- potassium protactinium plutonium sulfide KPaPuS4 (space group Imma, #74): r²SCAN+rVV10 field gradient Vzz (K) 0.085 ×10²¹ V/m², field gradient's asymmetry (K) 0.24, quadrupole coupling size (K) 0.123 MHz, highest NQR line (K) 0.062 MHz
- hafnium cobalt silicide Hf6Co16Si7 (space group Fm-3m, #225): r²SCAN log moment slope with log volume 2.72, hydrostatic bulk modulus 206 GPa
- rubidium tin bromide Rb3SnBr6 (space group R-3, #148): r²SCAN+rVV10 shifted to the HSE06 gap refractive index at long wavelengths 1.82, electronic permittivity 3.30, refractive index at 589 nm 1.84, birefringence at long wavelengths 0.002, birefringence at 589 nm 0.032, onset of direct absorption at 1 per μm 1.27 eV
- NaGaTa(PO4)3 (space group R3c, #161): r²SCAN mean Bader basin volume (Na) 9.5 Å³, mean Bader basin volume (Ga) 6.6 Å³, mean Bader basin volume (Ta) 8.9 Å³, mean Bader basin volume (P) 2.8 Å³, mean Bader basin volume (O) 16.2 Å³
- CoNiCu intermetallic (space group P4/nmm, #129): r²SCAN elastic constant (C11) 339 GPa, elastic constant (C12) 97.4 GPa, elastic constant (C13) 167 GPa, elastic constant (C33) 259 GPa, elastic constant (C44) 128 GPa, elastic constant (C66) 49.7 GPa
- thallium barium chromium fluoride TlBa2Cr2F11 (space group I4/mmm, #139): HSE computed band gap 5.89 eV
- Cu2MnSe4 (space group Imma): r²SCAN net moment 0.40 μB per atom
- Rh7B3 (space group P63mc): r²SCAN resistivity times mean free path along worst axis 15.6 ×10⁻¹⁶ Ω m²
- CaPt3In2 intermetallic (space group P6/mmm, #191): r²SCAN states at the Fermi level per eV per atom of its element (Ca 3d) 0.15, states at the Fermi level per eV per atom of its element (Pt 5d) 0.20, states at the Fermi level per eV per atom of its element (In 5s) 0.051, states at the Fermi level per eV per atom of its element (In 5p) 0.32
- francium chloride FrCl (space group Fm-3m, #225): r²SCAN+rVV10 energy above hull 48 meV/atom, density 4.86 g/cm³, formation energy with spin-orbit coupling -2.220 eV/atom
- Sr2MgAg3In4 intermetallic (space group P-4m2, #115): r²SCAN reflectance (450 nm) 48 %, reflectance (550 nm) 69 %, reflectance (633 nm) 76 %, reflectance (650 nm) 77 %
- Zr3Rh5 intermetallic (space group Cmcm, #63): r²SCAN states at the Fermi level per eV per atom of its element (Zr 4d) 0.25, states at the Fermi level per eV per atom of its element (Rh 4d) 0.33
- rubidium tin chloride RbSn2Cl5 (space group I4/mcm, #140): r²SCAN+rVV10 electron density of states mass 1.4 m_e, effective density of conduction states at 300 K 4e+19 per cm³, distance to the next conduction band 0.28 eV, hole mass 1.9 m_e, hole density of states mass 4.7 m_e, effective density of valence states at 300 K 2.5e+20 per cm³
- lithium manganese uranium selenide Li2MnUSe4 (space group P2/m, #10): r²SCAN net moment 0.88 μB per atom
- BiSbCl (space group C2/m, #12): r²SCAN shifted to the HSE06 gap with spin–orbit coupling computed onset above band gap 0.08 eV, onset of direct absorption at 10 per μm 1.26 eV, direct absorption at 589 nm 32 per μm, efficiency of an ideal solar cell 0.5 μm thick by direct absorption 17.3 %
- C12H14Cl4N2Pt (space group P-1, #2): r²SCAN+rVV10 volume 10.8 Å³ per atom [experiment: volume = 11.15 Å³/atom (173 K, diffraction)]
- indium chromium chloride InCrCl4 (space group C2/c, #15): r²SCAN+U+rVV10 mean spins with what they induce (Cr) 3 μB
- MgPd5Ag2 intermetallic (space group I4/mmm, #139): r²SCAN mean Bader charge (Mg) 1.62 e, mean Bader charge (Pd) -0.37 e, mean Bader charge (Ag) 0.12 e
- C2H3KN8O2 (space group P-1, #2): r²SCAN+rVV10 field gradient Vzz (K) 0.78 ×10²¹ V/m², field gradient's asymmetry (K) 0.67, quadrupole coupling size (K) 1.13 MHz, highest NQR line (K) 0.606 MHz
- Y4Mg3Cu2 intermetallic (space group C2/m, #12): r²SCAN volume 24.4 Å³ per atom
- GeS (space group P4/nmm): r²SCAN+rVV10 quadrupole coupling size (S) 0.522 MHz, highest NQR line (S) 0.261 MHz
- lanthanum iridium germanide La4Ir2Ge (space group I-42d, #122): r²SCAN plasma frequency 1.47 eV, rms Fermi velocity 1.71 ×10⁵ m/s, resistivity times mean free path 42.2 ×10⁻¹⁶ Ω m², lowest plasma frequency 1.28 eV, highest plasma frequency 1.55 eV, resistivity times mean free path along best axis 37.7 ×10⁻¹⁶ Ω m²
- ZrTi2As (space group Cmcm): r²SCAN absorption of a small sphere in water (400 to 700 nm) 13 μm²/μm³, absorption of a small sphere in water (700 to 1350 nm) 5.0 μm²/μm³
- Mg5Ag6 intermetallic (space group Immm, #71): r²SCAN reflectance (450 nm) 83 %, reflectance (550 nm) 83 %, reflectance (633 nm) 82 %, reflectance (650 nm) 83 %
- Sr7Ag2Al6F34 (space group C2/m): r²SCAN shifted to the HSE06 gap onset of direct absorption at 1 per μm 7.47 eV, computed onset above band gap 2.15 eV, onset of direct absorption at 10 per μm 8.74 eV, direct absorption at 589 nm 0.00 per μm, efficiency of an ideal solar cell 0.5 μm thick by direct absorption 0.0 %
- MgAu6Ga intermetallic (space group P4/mmm, #123): r²SCAN interband ε2 (0.5 eV) 106, interband ε2 (0.75 eV) 37, interband ε2 (1 eV) 18, interband ε2 (1.25 eV) 9.9, interband ε2 (1.5 eV) 7.4, interband ε2 (2 eV) 9.6
- ZrN2I4 (space group P-1, #2): r²SCAN+rVV10 distance to the next valence band 0.33 eV
- Sr2IrIn (space group Amm2): r²SCAN plasma frequency 2.99 eV, rms Fermi velocity 4.80 ×10⁵ m/s, resistivity times mean free path 28.5 ×10⁻¹⁶ Ω m², lowest plasma frequency 2.06 eV, highest plasma frequency 3.64 eV, resistivity times mean free path along best axis 21.0 ×10⁻¹⁶ Ω m²
- SbNS2F6 (space group C2/m, #12): r²SCAN+rVV10 electrons per atom (filled shells, Sb 5s) 0.6, band centre from the valence band top (filled shells, Sb 5s) -8.15 eV, electrons per atom (filled shells, Sb 5p) 0.8, band centre from the valence band top (filled shells, Sb 5p) -5.01 eV, electrons per atom (filled shells, N 2p) 2.9, band centre from the valence band top (filled shells, N 2p) -5.21 eV
- Rb2MnF6 (space group P63mc): r²SCAN+U mean Bader basin volume (Rb) 24.3 Å³, mean Bader basin volume (Mn) 6.2 Å³, mean Bader basin volume (F) 15.0 Å³
- Y8Mg2In intermetallic (space group C2/m, #12): r²SCAN mean Bader charge (Y) 0.57 e, mean Bader charge (Mg) -1.09 e, mean Bader charge (In) -2.35 e
- Tb5Ge3B (space group P6_3/mcm, #193): r²SCAN mean Bader basin volume (Tb) 18.5 Å³, mean Bader basin volume (Ge) 32.0 Å³, mean Bader basin volume (B) 18.8 Å³